DFT results

- magnesium sulfide (MgS2) (Pa-3, cubic), (001) face, film thickness 12.1 Å: r2SCAN meta-GGA CBM depth below vacuum 3.0 eV
- Au (Im-3m, cubic): PET-OMAD-S (machine-learned potential) cell volume per atom 17 Å3/atom; vs expt.: Au (Fm-3m): volume 16.88 Å³/atom (293 K, diffraction)
- NH4At (P-43m, cubic): PET-MAD-S 1.6 (machine-learned potential) bulk modulus K 12 GPa
- vanadium manganese bromide (V2MnBr6) (C2/m, monoclinic), isolated sheet, 2L: r2SCAN meta-GGA (remark: not the ground state) CBM depth below vacuum 3.7 eV